compound; symmetry; system; theory; remark; result; observed
Pt2Al3; P-3m1; under 8 GPa; GGA-PBEsol; -; density of states N(E) averaged over approximately E_F ± 0.2 eV 0.171 states/eV per atom; -
IrPtSi2; P21/m; (010) biaxial strain, ε = +0.5%; GGA-PBEsol; -; "density of states N(E) averaged over approximately E_F ± 0.2 eV 0.134 states/eV per atom; energy relative to the unstrained structure 0.868 meV/atom; half-trace of the in-plane stress tensor (compression negative) 1.903 GPa"; -
Ba3HfZrSnO9; Amm2; -; GGA-PBE; -; atomic volume 14.8 Å^3/atom; -
CoNiAl; Cm; (001) biaxial strain, ε = +2%; GGA-PBE; -; "longest Co bond length in the first coordination shell 2.951 Å; perpendicular strain ε_⊥ along the (001) normal -1.749 %"; -
MoWSe4; -; sheet; HSE06@PBE; -; valence band maximum below the vacuum level 5.34 eV; -
CaCu5-type YCu5; P6/mmm; -; GGA-PBE; -; atomic volume 15.1 Å^3/atom; volume 14.76 Å³/atom (diffraction)
FePtNi6; Fm-3m; uniaxial [111] strain of -1.5%; GGA-PBEsol; -; atomic volume 11.1 Å^3/atom; -
TiTa; Cmmm; (010) biaxial strain, ε = +0.5%; GGA-PBEsol; -; atomic volume 17.1 Å^3/atom; -
Ba2PCl; R-3m; +4.5% uniaxial strain along [1-100]; DFT-LDA; -; lowest Γ-point phonon frequency excluding acoustic modes (imaginary reported as negative) 73.27 cm⁻¹; -
w-BN; -; -; GGA-PBEsol; -; "unit-cell edge length a 2.542 Å; length of lattice vector c 4.205 Å; D_calc 3.501 g/cm^3; average distance from each atom to its closest neighbor 1.560 Å"; a = 2.55, c = 4.215 Å (wurtzite (B4), X-ray powder diffraction), density 3.49 g/cm³ (w-BN, wurtzite-like)
FeNi2O4; Fd-3m; -; r²SCAN; -; max. atomic spin moment m_s 3.890 Bohr magnetons; -
TiCo2Al; P4/mmm; -; r²SCAN; without LO-TO splitting; highest Γ-point phonon frequency 403 cm⁻¹; -
Cs-I; -; -; GGA-PBE; -; compression modulus 2 GPa; bulk modulus 2 GPa (298 K, isothermal)
Pb2ZrSnO6; I4mm; -; GGA-PBE; -; "unit-cell edge length a 5.886 Å; length of lattice vector c 8.401 Å; D_calc 8.220 g/cm^3; average distance from each atom to its closest neighbor 2.161 Å"; -
GeC3O8; C2; +1% uniaxial strain along [100]; GGA-PBEsol; -; average electron effective mass 0.87 m0; -
Li2PbMgP2O8; P-3; uniaxial [11-20] strain of -1.6%; HSE06@PBE; -; calculated direct band gap 6.451 eV; -
W7Mo; C2/m; +2.4% biaxial strain in the (001) plane; r²SCAN; doubtful; energy relative to the unstrained structure 30.12 meV/atom; -
CuS; Cccm; -; PET-OMat-S (machine-learned potential); -; total energy with respect to the P42/mmc structure -0.01 meV/atom; -
Ba4BiAsSb2O12; I4/mmm; uniaxial [001] strain of -1%; GGA-PBEsol; -; average lateral strain 0.225 %; -
SnGeSeTe; -; sheet, +1.6% uniaxial strain in its plane, at right angles to a shortest lattice vector; DFT-LDA; -; "unit-cell edge length a 4.111 Å; unit cell dimension b 4.540 Å; average distance from each atom to its closest neighbor 2.677 Å; thickness d from the bottommost to the topmost atom 2.787 Å; smallest first-neighbour distance of selenium 2.658 Å; longest Se bond length in the first coordination shell 2.663 Å"; -
ordered Zr0.5Hf0.5O2; P-4m2; -; CHGNet 0.3.0+D3(BJ) (machine-learned potential); -; atomic volume 11.2 Å^3/atom; -
SiGe; Pnma; -; GFN1-xTB (tight binding); -; atomic volume 23.1 Å^3/atom; -
TaNbO5; Pm; uniaxial [001] strain of -1.5%; GGA-PBE; doubtful; direction-averaged hole mass m_h (harmonic mean) 2.088 m0; -
Au3CdPb; P3m1; uniaxial [11-20] strain of -1%; GGA-PBEsol; -; "unit-cell edge length a 4.626 Å; length of lattice vector c 5.858 Å; D_calc 14.07 g/cm^3; average distance from each atom to its closest neighbor 2.815 Å; smallest first-neighbour distance of lead 2.852 Å; longest Pb bond length in the first coordination shell 3.496 Å"; -
Na6Cl5I; Cmmm; (001) biaxial strain, ε = +1%; HSE06@PBE; -; calculated band gap E_g 5.64 eV; -
Ti3Nb3Al2C4; P-3m1; -; GGA-PBEsol; -; atomic volume 12.8 Å^3/atom; -
PbCdS2; P3m1; under 2 GPa; GLLB-SC; -; average electron effective mass 0.45 m0; -
TiO2(B); -; -; GLLB-SC; -; average electron effective mass 2.84 m0; TiO2 (anatase, I41/amd): electron mass 1 m_e (smallest effective mass, slightly oxygen-deficient)
CuPt-ordered In0.5Ga0.5As; R3m; -; GGA-PBE; doubtful: differences from other cells or methods may come from unequal k-meshes, smearings or other settings; total energy with respect to the P3m1 structure -13.22 meV/atom; -
TiMoSi4; Amm2; +3% equibiaxial strain in (001), other strain components zero; DFT-LDA; -; density of states N(E) averaged over approximately E_F ± 0.2 eV 0.708 states/eV per atom; -
SnHgSeTe; Pm; -; r²SCAN; doubtful: the k-mesh, or the interpolation on it, may be too coarse; density of states N(E) averaged over approximately E_F ± 0.2 eV 0.389 states/eV per atom; -
ZrS2; -; free-standing 2D crystal; PBE+SOC; -; valence band maximum below the vacuum level 6.33 eV; -